Simulation summary

HSE predicts that CaSnO3 (space group R-3) (+2% biaxial strain in the (0001) plane) has a calculated smallest direct gap of 4.644 eV.
PET-OMat-S (machine-learned potential) gives CuTi2As3 (space group No. 115) a volume of 16.3 Å³ per atom.
HSE gives Mg4NiCu (space group No. 97) a volume of 17.6 Å³ per atom.
GGA-PBEsol predicts that Mg2RuAl (space group P63/mmc) has a calculated band gap of 0.00 eV.
optB88-vdW gives Pb3Sn2S4Se (space group R3m) (+1.6% biaxial strain in the (0001) plane) an energy relative to the unstrained cell of 3.201 meV/atom and a mean in-plane stress, positive in tension of 1.206 GPa.
r²SCAN predicts that Zr3PdAu5Al3 (space group No. 44) (remark: doubtful: the cell and its end members may not have kept one structure) has an energy of mixing from ZrAu2Al and ZrPd2Al in the Fm-3m structure of -13.21 meV/atom.
rVV10 gives LiYCl4 (space group C2/m) (-1% uniaxial strain along [010]) (remark: without LO-TO splitting) a highest zone-center phonon of 303 cm⁻¹.
PET-MAD-S 1.6 (machine-learned potential) predicts that KInO2 (space group No. 164) has a shear modulus (Hill average) of 44.88 GPa, a Young's modulus (Hill average) of 116.3 GPa, an elastic constant C11 of 192.4 GPa, an elastic constant C12 of 70.99 GPa, an elastic constant C13 of 29.48 GPa and an elastic constant C33 of 208.5 GPa.
r²SCAN gives Ta3NbW2Zn2 (space group No. 107) a density of states within about 0.4 eV of the Fermi level of 0.464 states/eV per atom, a highest zone-centre vibration of the computed cell of 230.9 cm⁻¹ and an energy of mixing from Nb2WZn and Ta2WZn in the P4/mmm structure of 0.572 meV/atom.
GGA-PBEsol gives ordered In0.5Ga0.5As (space group No. 8) (+0.75% equibiaxial strain in (001)) a lowest optical phonon at the zone centre (negative if imaginary) of 39.94 cm⁻¹.
SCAN gives CaPd5Si (space group P4/mmm) a density of states within about 0.2 eV of the Fermi level of 0.284 states/eV per atom.
r²SCAN predicts that La3ZnIn2 (space group No. 123) (+1.5% equibiaxial strain in (001)) (remark: without LO-TO splitting) has a highest zone-center phonon of 112 cm⁻¹.
GGA-PBEsol predicts that ScGe2SbSeS4 (space group No. 8) has a volume of 22.1 Å³ per atom.
DD-r2SCANH+SOC predicts that AlGeTe3 (space group No. 162) (constrained to the AlSiTe3 lattice) has a calculated band gap of 1.39 eV.
r²SCAN predicts that Ra2ZrSnO6 (space group No. 225) (+2% equibiaxial strain in (001)) (remark: without LO-TO splitting) has a highest zone-center phonon of 713 cm⁻¹.
vdW-DF-C09 gives Ti4MoPt (space group P4/mmm) a density of states within about 0.4 eV of the Fermi level of 1.244 states/eV per atom.
HSE gives Sc6Li2CdGa3 (space group No. 71) a density of states within about 0.4 eV of the Fermi level of 0.540 states/eV per atom and an energy of mixing from Sc2CdGa and Sc2LiGa in the Fm-3m structure of -8.513 meV/atom.
r2SCAN+SOC predicts that Ga2Al2P3Sb (space group Cmm2) has an electron effective mass of 0.22 electron masses.
GLLB-SC predicts that CdZn3S3Se (space group No. 156) has an electron effective mass of 0.17 electron masses.
SG4 gives delta-Pd2Al3 a density of states within about 0.2 eV of the Fermi level of 0.236 states/eV per atom.
HSE predicts that ordered VW0.5Mo0.5 (space group No. 225) has a formation energy of -0.11 eV per atom.
mBEEF gives La2NiIr (space group Cm) a volume of 27.8 Å³ per atom.
HSE predicts that La3O4At (space group No. 123) has a calculated band gap of 3.88 eV.
PET-OMat-S (machine-learned potential) gives IrSn2 (space group P42/mnm) a volume of 25.4 Å³ per atom. Measurements on IrSn2 (Fm-3m) find a volume of 21.22 Å³/atom (diffraction).